Within r2SCAN, an atomically thin sheet of PbCdTe2 (space group R3m) (3-layer) is found to have a calculated band gap of 0.83 eV.
Within PBE, a (100)-oriented Hf2GaSi surface (space group Pmn21) (3.7 Å thick) is found to have a density of states within about 0.2 eV of the Fermi level of 1.105 states/eV per atom.
Within SevenNet-l3i5 (machine-learned potential), the (010) surface of PdNiTe4 (space group C2/m) (8.0 Å film) is found to have a surface energy of 0.43 J/m².
Within PBE+D3(BJ), a sheet of GaS (space group R-3m) (3 layers) is found to have an ionization potential of 5.74 eV. As measured, GaS (P63/mmc) has an ionisation energy of 6.5 eV (ultraviolet photoemission in ultrahigh vacuum).